DFT results

Measurements on CuInTe2 (I-42d) find a volume of 29.33 Å³/atom (diffraction). According to PBEsol, CuAu-ordered copper indium ditelluride (space group No. 115) has a volume of 29.6 Å³/atom.

At the PBEsol level, stannite HgCu$_2$GeTe$_4$ shows a volume of 28.0 Å³/atom.

At the HISS level, Pb$_2$Ge$_7$Si$_3$ (space group No. 156) shows a volume of 24.2 Å³/atom.

At the rev-vdW-DF2 level, RbTlAu2I4 (space group I222) shows a volume of 39.5 Å³/atom.